DFT results

(110) calcium hexaboride surface (space group Pm-3m), film thickness 11.7 Å
functional: rSCAN
computed band gap: 0.00 eV
measured: bulk CaB6 (cubic hexaboride, Pm-3m): band gap = 1.15 eV (single crystal, ARPES combined with RIXS and x-ray absorption)